As measured, unstrained MnS2 (pyrite, Pa-3) has an ordered moment of 5 μB (for Mn). DFT-r2SCAN gives MnS2 (space group R-3m) (+3.6% biaxial strain in the (0001) plane, other dimensions held) a maximum atom-resolved spin moment of 3.253 μ_B.
DFT-HSE06 gives europium carbide (EuC2) (space group I4/mmm) a maximum atom-resolved spin moment of 6.867 μ_B.
MS1 predicts that Ge2NiF6 (space group P-3) has a maximum atom-resolved spin moment of 1.781 μ_B.
DFT-PBEsol predicts that Au2RuBr6 (space group R-3) has a maximum atom-resolved spin moment of 0.000 μ_B.
r²SCAN+rVV10 predicts that manganese nickel palladium oxide (MnNiPdO6) (space group P312) has a maximum atom-resolved spin moment of 2.658 μ_B.
r²SCAN+D4 predicts that AgCuF6 (space group R-3) (+2.4% biaxial strain in the (11-20) plane) has a maximum atom-resolved spin moment of 1.062 μ_B, an energy relative to the unstrained structure of 4.461 meV atom⁻¹ and an avg. in-plane stress (+ = tension) of 2.417 GPa.
r²SCAN+rVV10 gives the Ba-Mn-Sn compound BaMnSn (space group P4/nmm) a maximum atom-resolved spin moment of 4.201 μ_B.
r²SCAN+SOC predicts that copper nickel oxide (CuNiO2) (space group C2/m) (+0.5% isotropic strain within the (001) plane) (remark: doubtful) has a maximum atom-resolved spin moment of 1.532 μ_B and a largest single-atom μ_orb (magnitude) of 0.075 μ_B.
HSEsol gives Cu2MoBr6 (space group R-3) (+1.2% biaxial strain in the (0001) plane) a maximum atom-resolved spin moment of 1.725 μ_B.
Hartree-Fock gives rubidium iridium fluoride (RbIrF6) (space group R-3m) a maximum atom-resolved spin moment of 1.384 μ_B.
DFT-HSE06 predicts that MnTiF6 (space group Fm-3m) (+1% uniaxial strain along [111]) has a maximum atom-resolved spin moment of 4.477 μ_B, an energy relative to the unstrained structure of 0.206 meV atom⁻¹ and a uniaxial stress (tension positive) of 0.431 GPa.
DFT (LDA) gives sodium iron oxide (NaFeO3) (space group R-3c) (in the unit cell of NaRuO3) a maximum atom-resolved spin moment of 2.109 μ_B.
r²SCANh gives strontium vanadium fluoride (SrVF6) (space group R-3m) (+2% isotropic strain within the (11-20) plane) a maximum atom-resolved spin moment of 0.833 μ_B, an energy relative to the unstrained structure of -0.033 meV atom⁻¹ and an avg. in-plane stress (+ = tension) of 0.984 GPa.
DFT (LDA) gives MnAl2Te4 (space group I-42m) (+3.38% shear strain between [001] and [110]) a maximum atom-resolved spin moment of 4.038 μ_B, an energy relative to the unstrained structure of 2.275 meV atom⁻¹ and a shear component of the stress tensor of 0.729 GPa.
DFT (LDA) gives titanium vanadium tin oxide (TiVSn2O8) (space group Immm) a maximum atom-resolved spin moment of 1.064 μ_B.
DFT-r2SCAN gives lithium chromium bromide (LiCrBr4) (space group I-4) a maximum atom-resolved spin moment of 2.956 μ_B.
In the lab, BaMn2Bi2 (I4/mmm) shows an ordered moment of 3.83 μB (ThCr2Si2-type, single crystal, for Mn, 4 K, single-crystal neutron diffraction). optB88-vdW predicts that the Ba-Mn-Bi compound BaMn2Bi2 (space group I4/mmm) has a maximum atom-resolved spin moment of 3.720 μ_B.
HSE12 gives W2MnSe4Te2 (space group P3m1) (remark: not the ground state) a maximum atom-resolved spin moment of 4.020 μ_B.
HSE06+D3(BJ) gives CuBrCl (space group P2/m) a maximum atom-resolved spin moment of 0.646 μ_B.
DFT-r2SCAN predicts that barium osmium bismuth oxide (Ba2OsBiO6) (space group R-3) (uniaxial [1-100] strain of -0.75%) (remark: not the ground state) has a maximum atom-resolved spin moment of 1.629 μ_B.
HSEsol predicts that MgMnTeO6 (space group P312) (remark: not the ground state) has a maximum atom-resolved spin moment of 2.692 μ_B.
HSEsol gives VSnS2Se2 (space group P-3m1) (+2% isotropic strain within the (0001) plane) a maximum atom-resolved spin moment of 1.431 μ_B.
HSEsol predicts that HgMn3STe3 (space group Amm2) (remark: not the ground state) has a maximum atom-resolved spin moment of 4.515 μ_B.
DFT-HSE06 gives MnF2Cl2 (space group P2/c) (at 4.5 GPa) (remark: doubtful: differences from other cells or methods may come from unequal k-meshes, smearings or other settings) a maximum atom-resolved spin moment of 2.788 μ_B.
DFT-r2SCAN predicts that CdNiC2O6 (space group R-3) (+2% isotropic strain within the (0001) plane) has a maximum atom-resolved spin moment of 1.722 μ_B, an energy relative to the unstrained structure of 6.026 meV atom⁻¹ and an avg. in-plane stress (+ = tension) of 4.731 GPa.
DFT-r2SCAN gives InNiF6 (space group R-3) (+3% uniaxial strain along [0001], other dimensions held) a maximum atom-resolved spin moment of 2.249 μ_B, an energy relative to the unstrained structure of 3.379 meV atom⁻¹ and a uniaxial stress (tension positive) of 2.832 GPa.
TASK predicts that Mn4S3Se (space group Cm) (remark: not the ground state) has a maximum atom-resolved spin moment of 4.577 μ_B.
DFT-PBEsol predicts that cobalt chromium oxide (CoCrO3) (space group R-3) (remark: doubtful: a reported test of magnetic order or of stability may not show what is said of it) has a maximum atom-resolved spin moment of 2.265 μ_B.
DFT (LDA) predicts that zirconium manganese sulfide (ZrMn2S6) (space group P-3m1) has a maximum atom-resolved spin moment of 2.885 μ_B.
TASK gives NiSiO3 (space group R-3) a maximum atom-resolved spin moment of 1.695 μ_B.
LDA+U gives sodium dysprosium sulfide (NaDyS2) (space group R-3m) a maximum atom-resolved spin moment of 4.945 μ_B.
SCAN+rVV10 predicts that the Ba-Fe-Cd compound Ba2FeCd (space group R3m) has a maximum atom-resolved spin moment of 3.024 μ_B.